{"compound": "Mg₂GeO₄", "space_group": "Fddd", "experiment": "Mg2GeO4 (Fd-3m): volume = 10.01 Å³/atom (diffraction)", "method": "r2SCAN meta-GGA", "volume [Å³ per atom]": 11.1}